* SrPbSiO4 (space group P212121): r²SCAN cell volume per atom 15 Å^3/atom; vs measured: volume = 14.49 Å³/atom (293 K, diffraction)
* chalcopyrite AgAlS2 (space group I-42d): r2SCAN+rVV10 cell volume per atom 21 Å^3/atom; vs measured: volume = 20.80 Å³/atom (diffraction)
* Sr2PoO (space group P4/nmm): r²SCAN cell volume per atom 28 Å^3/atom
* Au2BiSb3 (space group R-3): r²SCAN cell volume per atom 26 Å^3/atom
* L12 ZrAl3 (space group Pm-3m): r²SCAN cell volume per atom 17 Å^3/atom; vs measured: ZrAl3 (I4/mmm): volume = 17.28 Å³/atom (diffraction)
* tuite (tricalcium orthophosphate): r²SCAN cell volume per atom 11 Å^3/atom; vs measured: volume = 11.42 Å³/atom (diffraction)
* Ca2NiTeO6 (space group P21/c): r2SCAN+U+rVV10 cell volume per atom 12 Å^3/atom
* Sr4CaO5 (space group I4/m): r²SCAN cell volume per atom 16 Å^3/atom
* NiRhAs (space group Pnma): r²SCAN cell volume per atom 13 Å^3/atom; vs measured: NiRhAs (P4/nmm): volume = 12.93 Å³/atom (diffraction)
* HfCu6Si2 (space group P4/mmm): r²SCAN cell volume per atom 13 Å^3/atom
* Pb2MgTeO6 (space group C2/m): r2SCAN+U cell volume per atom 13 Å^3/atom; vs measured: Pb2MgTeO6 (Fm-3m): volume = 12.79 Å³/atom (diffraction)
* Zr3RhN (space group Cmcm): r²SCAN cell volume per atom 17 Å^3/atom